## Ba23AgW7TcO48 (R3)
r2SCANh results
mean atomic volume: 16.4 Å^3/atom

## La4GaTe3 (P2/c)
r2SCAN+rVV10 results
mean atomic volume: 33.4 Å^3/atom

## K3Y2Sc4Ni4Bi5Se2 (R3m)
r2SCAN+rVV10 results
mean atomic volume: 27.6 Å^3/atom

## Tl2Fe2O7 (Fd-3m)
r2SCAN meta-GGA results
mean atomic volume: 10.8 Å^3/atom

## CrB-type ZrAl (Cmcm)
r2SCAN meta-GGA results
mean atomic volume: 19.6 Å^3/atom

## MnPdGe (P-62m)
r2SCAN meta-GGA results
mean atomic volume: 15.0 Å^3/atom
experiment: volume = 15.17 Å³/atom (diffraction)

## Ca4LaIr2ICl (I4/mcm)
r2SCAN meta-GGA results
mean atomic volume: 27.7 Å^3/atom

## LiCu2TaSe4 (P-42m)
r2SCAN meta-GGA results
mean atomic volume: 25.0 Å^3/atom

## V3Mn5Si16 (P222)
r2SCAN meta-GGA results
mean atomic volume: 11.7 Å^3/atom

## SrGeTeO6 (P312)
r2SCAN meta-GGA results
mean atomic volume: 13.5 Å^3/atom
experiment: volume = 13.34 Å³/atom (diffraction)

## Pd3AuB (Pm-3m)
r2SCAN meta-GGA results
mean atomic volume: 14.4 Å^3/atom

## SnSi7 (P63mc)
r2SCAN+rVV10 results
mean atomic volume: 21.6 Å^3/atom

## Pb4BiMg2Nb3O20 (Amm2)
r2SCAN meta-GGA results
mean atomic volume: 12.8 Å^3/atom

## HgAl2GeAs4 (Pmn21)
r2SCAN+rVV10 results
mean atomic volume: 23.7 Å^3/atom

## Li2PdSn (F-43m)
r2SCAN+rVV10 results
mean atomic volume: 15.7 Å^3/atom

## MgTi2N3 (P63/mcm)
r2SCAN meta-GGA results
mean atomic volume: 9.6 Å^3/atom

## Ac2O2Te (I4/mmm)
r2SCAN+rVV10 results
mean atomic volume: 24.3 Å^3/atom

## NaTlBi2Ti2O8 (P21)
r2SCAN+rVV10 results
mean atomic volume: 14.1 Å^3/atom

## BeHfN2 (P3m1)
r2SCAN meta-GGA results
mean atomic volume: 10.4 Å^3/atom

## Ta4VW2SnS2 (P4/mmm)
r2SCAN meta-GGA results
mean atomic volume: 18.4 Å^3/atom

## KTh2S4 (P21/m)
r2SCAN meta-GGA results
mean atomic volume: 32.6 Å^3/atom

## Ni16VSi7O32 (P-43m)
r2SCAN+U results
mean atomic volume: 9.4 Å^3/atom

## Cu16SnSi7O24 (Pm)
B3LYP results
mean atomic volume: 13.8 Å^3/atom

## Nb4O9(O2) (P1)
r2SCAN meta-GGA results
mean atomic volume: 11.7 Å^3/atom